Calculated properties

C3Mo2N3NbTa2W [No. 8] by PET-OMat-S (machine-learned potential) => atomic volume 11 A^3/atom
Ba2BiO6Pb [No. 12] by MS2 => atomic volume 16 A^3/atom
CuSn4 [Ccce] by PET-OMAD-S (machine-learned potential) => atomic volume 23 A^3/atom
ordered Cd0.5Hg0.5Te [No. 160] by PBE+D3(BJ) => atomic volume 35 A^3/atom
O3SeZn4 [No. 38] by GGA-PBE => atomic volume 15 A^3/atom
B11 AgTi by SevenNet-0 (machine-learned potential) => atomic volume 18 A^3/atom; vs observed: AgTi (P4/mmm): volume = 17.17 Å³/atom (diffraction)
Cd3Te2Se [Cm] by GGA-PBE => atomic volume 34 A^3/atom
As3In6P2Sb [No. 8] by PET-MAD-S 1.6 (machine-learned potential) => atomic volume 28 A^3/atom